DFT results

Calculations on Cr2MoVN4 in P3m1 (biaxial ε∥ = +0.8%, (0001) plane) with DFT (PBEsol) yield a DOS within ~0.2 eV of EF of 0.546 states/eV per atom, a strain energy per atom of 2.453 meV/atom and a mean in-plane stress σ∥ (positive = tensile) of 5.769 GPa.
With SCAN, we obtain for SrAg5 in F-43m a DOS within ~0.2 eV of EF of 0.456 states/eV per atom.
Calculations on Sc2GaCu3O6 in C2/m with MS-B86bl (remark: doubtful) yield a hole effective mass mh* harmonically averaged over directions of 2.826 m0.
With MACE-MPA-0 (machine-learned potential), we obtain for HfSH2 in Pmn21 (in the unit cell of HfSeH2) (remark: without LO-TO splitting) a highest phonon wavenumber at q = 0 (without LO–TO splitting) of 1306 1/cm.
With r2SCAN meta-GGA, we obtain for MgLa2SiO6 in C2/m a hole effective mass mh* harmonically averaged over directions of 1.718 m0.
With r2SCAN+SOC, we obtain for TiNb in I4/mmm a calculated energy band gap of 0.00 eV.
With DFT (PBEsol), we obtain for Nb7Au in P4/mmm a C33 of 279.8 GPa, a C44 of 51.16 GPa, a Poisson's ratio from the Hill-averaged bulk and shear moduli of 0.386, a polycrystalline longitudinal elastic wave velocity vl of 5.000 km/s, a transverse wave speed cT in a polycrystalline solid of 2.156 km/s and a ΘD (elastic) of 279.7 K.
Calculations on Al2PtPd in P4/mmm with MACE-MPA-0 (machine-learned potential) yield an E_form of -0.91 eV/atom.
Calculations on Sc6OsRu3Au2 in I4mm with DFT (PBEsol) yield an average volume per atom of 16.8 Å^3/atom.
With DFT (PBEsol), we obtain for PbSiGe2 in C2/m (uniaxially strained by +1% along [010]) a DOS within ~0.2 eV of EF of 0.082 states/eV per atom, a strain energy per atom of 0.594 meV/atom and a σ_uniaxial (tensile > 0) of 0.765 GPa.
Calculations on Li2O in Pnma (biaxial ε∥ = -2.4%, (001) plane) with r2SCAN meta-GGA yield a min. optical phonon freq. at Γ (imag. as negative) of 156.6 1/cm, an average high-frequency dielectric constant of 2.863 and a polarization-averaged long-wavelength refractive index of 1.692. In experiments on unstrained Li2O (Fm-3m), the electronic permittivity is 2.68 (infrared reflectivity) and the refractive index is 1.644 (at 589 nm, handbook value).
With DFT (PBEsol), we obtain for VRhGe in F-43m (remark: without LO-TO splitting) a highest phonon wavenumber at q = 0 (without LO–TO splitting) of 259 1/cm.
With MACE-MPA-0 (machine-learned potential), we obtain for Ga4NAs2Sb in I-42m (1 GPa) an average volume per atom of 21.0 Å^3/atom.
With DFT (PBEsol), we obtain for chalcopyrite ZnSnP2 in I-42d (uniaxially strained by +0.8% along [001]) an average volume per atom of 22.3 Å^3/atom.
With r2SCAN meta-GGA, we obtain for TiV2MoN4 in P3m1 a calculated energy band gap of 0.00 eV.
With DFT (PBEsol), we obtain for Ir3Ga in P4/mmm a bulk modulus B0 of 298 GPa.